[DFT (PBEsol)] B1 MgTe: highest Gamma-point phonon wavenumber of the calculated cell = 179.2 cm⁻¹
[AM05] Cl4Cs2I2Te in I4/mmm, under an applied pressure of 4.5 GPa: orientationally averaged electronic relative permittivity εr,∞ = 5.494, directionally averaged long-wavelength refractive index = 2.344
[r2SCAN meta-GGA] CdSe in R3m, on the lattice of CdS: average nearest-neighbor distance = 2.545 angstrom, average nearest-neighbor distance at the 4-coordinate Se site = 2.546 angstrom
[HSE06 hybrid DFT] F5Na2Sc in Immm, under an applied pressure of 6 GPa: lattice parameter a = 3.903 angstrom, lattice parameter b = 5.314 angstrom, unit cell dimension c = 10.15 angstrom, density = 2.932 g cm⁻³, average nearest-neighbor distance = 2.045 angstrom, average nearest-neighbor distance at the 9-coordinate Na site = 2.636 angstrom
[r2SCAN+D3(BJ)] Ga4S2SeTe in Cm: V/N = 25 Å3/atom
[HSE06 hybrid DFT] AlAuIrZr in F-43m: lowest zone-center optical phonon frequency (negative if imaginary) = -35.22 cm⁻¹
[r2SCAN meta-GGA] Cu2Ga3InO6 in C2/m: computed electronic band gap = 0.0 eV
[r2SCAN meta-GGA] CdPb2S4Sn in Pmm2: lattice parameter a = 4.074 angstrom, lattice parameter b = 5.854 angstrom, unit cell dimension c = 8.232 angstrom, density = 6.545 g cm⁻³, average nearest-neighbor distance = 2.822 angstrom
[DFT-LDA] TaWMo2P4 in Amm2: V/N = 14 Å3/atom
[vdW-DF-cx] tetragonal KN3: ΔHf = -0.4 eV per atom [observed: formation enthalpy = -0.33 kcal/mol, or -0.00358 eV/atom]
[SevenNet-l3i5 (machine-learned potential)] Ta4Nb2C5N in Cm: polycrystalline transverse sound velocity = 3.541 km/s, ΘD (elastic) = 518.8 K
[DFT (PBEsol)] Au in I4/mmm: V/N = 17 Å3/atom [observed: Au (Fm-3m): volume = 16.96 Å³/atom (diffraction)]